{"formula": "TiAl3-type Pd3In", "sg": "I4/mmm", "xc": "DFT (r2SCAN)", "lattice constant a [Å]": 4.124, "lattice constant c [Å]": 7.521, "density [g/cm³]": 11.27, "mean distance to the nearest neighbour [Å]": 2.790, "shortest distance from Pd to its first shell of neighbours [Å]": 2.790, "longest distance from Pd to its first shell of neighbours [Å]": 2.916, "experimental value": "a = 4.1, c = 7.476 Å"}
{"formula": "In6P3As2Sb", "sg": "P-4m2, tetragonal", "xc": "DFT (r2SCAN)", "lattice constant a [Å]": 4.302, "lattice constant c [Å]": 18.22, "density [g/cm³]": 5.187, "mean distance to the nearest neighbour [Å]": 2.610}
{"formula": "Ni2CuAl", "sg": "I4/mmm", "case": "-1% biaxial strain in the (001) plane", "xc": "DFT (r2SCAN)", "lattice constant a [Å]": 3.696, "lattice constant c [Å]": 6.554, "density [g/cm³]": 7.711, "mean distance to the nearest neighbour [Å]": 2.470, "shortest distance from Al to its first shell of neighbours [Å]": 2.470, "longest distance from Al to its first shell of neighbours [Å]": 2.614}
{"formula": "Sn2Nb", "sg": "I4/mcm, tetragonal", "xc": "DFT (r2SCAN)", "lattice constant a [Å]": 6.954, "lattice constant c [Å]": 5.575, "density [g/cm³]": 8.138, "mean distance to the nearest neighbour [Å]": 2.903, "experimental value": "Sn2Nb (Fddd): density = 8.08 g/cm³"}